Calculated properties

Formula & Space group & measured & Theory & Remark & Formation energy [eV/atom] \\
\hline
cubic AlNaCs2H6 & Fm-3m & - & GGA-PBEsol & - & -0.3 \\
cubic Ag3Ni & Pm-3m & - & GGA-PBEsol & doubtful: it includes the strain energy of another functional's geometry & 0.2 \\
orthorhombic Sn2Ag2Li2SbAs3 & Fmm2 & - & GGA-PBE & - & -0.2 \\
orthorhombic Mg6SiGe2 & Immm & - & PBEsol+D3 & - & -0.3 \\
orthorhombic Al2GaIn5P6Sb2 & Fmm2 & - & r²SCAN & - & -0.4 \\
orthorhombic NbZrHfTiO8 & Pmmm & - & rSCAN & doubtful: it includes the strain energy of another functional's geometry & -3.4 \\
CuAu3 & Pm-3m & CuAu3 (phase not stated): formation enthalpy = -16.1 kJ/mol (298 K) & GGA-PBEsol & - & 0.0 \\
orthorhombic TiHfO4 & Pmmm & TiHfO4 (orthorhombic alpha-PbO2 type, disordered, Pbcn): formation enthalpy = -2034 kJ/mol (powder, 298 K, oxide-melt solution calorimetry with tabulated oxide enthalpies) & DFT-LDA & doubtful: it includes the strain energy of another functional's geometry & -3.5 \\
tetragonal MoTiN & I41md & - & r²SCAN & doubtful: it includes the strain energy of another functional's geometry & -0.9 \\
monoclinic InBiSb2Te6 & Cm & - & PET-OMat-S (machine-learned potential) & doubtful: it includes the strain energy of another functional's geometry & -0.2 \\
trigonal Sn4Cu3Au & P-3m1 & - & MACE-MPA-0 (machine-learned potential) & - & -0.1 \\
rhombohedral In2Zn2CdO6 & R3m & - & MACE-MPA-0+D3(BJ) (machine-learned potential) & - & -1.5 \\